[PBE] lanthanum dicarbide, (110) surface slab, about 14 Å thick, with Sr for the outermost La: mean distance to the closest neighbouring atom = 1.736 angstrom, thickness t measured between outermost atomic centres = 11.31 angstrom, minimum distance d_min from a substitution site to any atom in the rest of the slab = 2.657 angstrom
[PBEsol] Ga4Sb3As (P-43m): density = 5.517 g/cm3, mean distance to the closest neighbouring atom = 2.554 angstrom, unit-cell edge length a = 6.004 angstrom, average distance d_avg from As to the 4 nearest atoms = 2.507 angstrom, average distance d_avg from Sb to the 4 nearest atoms = 2.632 angstrom
[r2SCAN] AlGaN2 (R-3m), Ge substitutional on Ga (GeGa), 12.5% Ge: unit-cell edge length a = 2.932 angstrom, lattice parameter c = 14.39 angstrom, mean dopant-site bond length (CN = 6) = 2.118 angstrom, volume change per atom = 1.317 %
[WC] cubic Ag2O (Pn-3m), (111) surface, 10.9 Å film (remark: doubtful: it includes the strain energy of another functional's geometry): E_surf = 0.6 J m⁻²
[r2SCAN+rVV10] (001) iron surface (Fm-3m), 3.4 Å film (remark: doubtful): density of states N(E) averaged over approximately E_F ± 0.2 eV = 2.342 states/eV per atom
[PBE+D3(BJ)] rock-salt cesium chloride, neutral interstitial Cl (Cl_i), 32-atom cell: net magnetic moment of the simulation cell (spin only) = 1 μB, maximum site-projected spin moment = 0.324 μB
[LDA] Nb5S8 (C2/m), atomically thin sheet, 1 layer (remark: doubtful): density of states N(E) averaged over approximately E_F ± 0.2 eV = 0.347 states/eV per atom
[PBE] (11-20) B2NP surface (R3m), 8.7 Å film: E_surf = 0.4 J m⁻²
[PBE] Li2MnCoAs2 (P-4m2), (001) surface, 12.4 Å film (remark: doubtful): E_surf = 0.3 J m⁻²
[HSE06@PBE] MgGeN2 (P3m1), (11-20) surface, 8.0 Å film: calculated band gap = 2.1 eV; vs experiment: MgGeN2 (Pna21): band gap 4.28 eV (film, optical transmittance)
[PBEsol] Zn3TeO6 (R3), neutral Te vacancy, 40-atom cell, from the pure elements: formation enthalpy = 11.4 eV
[PBEsol] Fe3Co (Cmmm) (remark: doubtful): density of states N(E) averaged over approximately E_F ± 0.2 eV = 0.891 states/eV per atom
[PBE] Fe9Co7 (Pm-3m), Al substituting for Co (site 3 of 3), 1 in 14: energy of substitution = -0.3 eV
[RPBE] CrFe2 (P-3m1): net magnetization = 1.2 μB/atom
[PBE] ZrGe2O6 (C222) (remark: doubtful: it includes the strain energy of another functional's geometry): formation enthalpy = -2.1 eV/atom
[PBEsol] (010) In6As5Sb surface (Cm), 19.6 Å film: CBM depth below vacuum = 4.4 eV
[PBE] Ta2Nb3N5 (Amm2), C substitutional on N (CN) (site 1 of 3), 10% C (remark: doubtful): density of states N(E) averaged over approximately E_F ± 0.4 eV = 0.223 states/eV per atom
[optB86b-vdW] In4SeS3 (Pm) (remark: doubtful: it includes the strain energy of another functional's geometry): mixing enthalpy with respect to Pnnm InS and Pnnm InSe = 4.845 meV per atom
[LDA] (001) strontium surface (Im-3m), 7.0 Å film: calculated band gap = 0.0 eV; vs experiment: bulk Sr (Fm-3m): band gap 0 eV (a metal, no gap)
[HSE06] SnSi3 (P3m1), (11-20) surface, 8.1 Å film, hydrogen-capped: IP = 5.1 eV
[PBEsol] (111) IrSn2 surface (Fm-3m), 14.7 Å film: E_vac − E_F = 4.4 eV
[PBEsol] Zr2V3Fe (R-3m): unit-cell edge length a = 5.163 angstrom, lattice parameter c = 11.95 angstrom
[PBE+D3(BJ)] BiSb3Se3Te3 (Cm), atomically thin sheet, 1 layer: mean distance to the closest neighbouring atom = 2.868 angstrom, thickness t measured between outermost atomic centres = 7.421 angstrom, unit-cell edge length a = 4.151 angstrom, unit-cell edge length b = 7.186 angstrom
[EAM (force field)] CuAl3 (R-3m): cell volume per atom = 14 Å³/atom